DFT results

DFT (PBEsol) gives CsNa3La2Ru2O12 (P-4m2) a mean atomic volume of 15 Å³/atom. DFT (r2SCAN) predicts that MgHfZn2 (Fm-3m) has a mean atomic volume of 17 Å³/atom. DFT (PBEsol) gives LaAsTe (Pnma) a mean atomic volume of 27 Å³/atom. Measurements on it find a volume of 28.05 Å³/atom (153 K, diffraction). SOGGA predicts that ZnHgAs4 (F222) has a mean atomic volume of 23 Å³/atom. DFT (r2SCAN) gives Co6HfSi4 (P-6m2) a mean atomic volume of 12 Å³/atom. DFT (r2SCAN) gives KIBr (C2/m) a mean atomic volume of 44 Å³/atom. vdW-DF-cx predicts that RuPd3Si2Ge2 (Pm) has a mean atomic volume of 15 Å³/atom. PET-OMat-S (machine-learned potential) predicts that Pd2Ni3GeSi3 (Amm2) has a mean atomic volume of 13 Å³/atom. DFT (PBEsol) predicts that Sc4ZrN4 (I4/m) has a mean atomic volume of 13 Å³/atom. WC gives scheelite-type BaWO4 (I4_1/a) a mean atomic volume of 17 Å³/atom. SevenNet-0 (machine-learned potential) predicts that SrO2 (Pnma) has a mean atomic volume of 18 Å³/atom. Experiment gives SrO2 (I4/mmm) a volume of 13.76 Å³/atom (diffraction). PET-OMat-S (machine-learned potential) gives PbCdSn2Te4 (C2/m) a mean atomic volume of 33 Å³/atom. MACE-MPA-0 (machine-learned potential) predicts that MnSn2 (I4/mcm) has a mean atomic volume of 20 Å³/atom. In the lab, it shows a volume of 19.94 Å³/atom (157 K, diffraction). DFT (PBEsol) predicts that PdAuCuSn4 (P2/m) has a mean atomic volume of 21 Å³/atom. DFT (PBEsol) gives Ba2LuWO6 (Fm-3m) a mean atomic volume of 14 Å³/atom. DFT (r2SCAN) predicts that ZrSc2RhCu2Al3 (Amm2) has a mean atomic volume of 17 Å³/atom.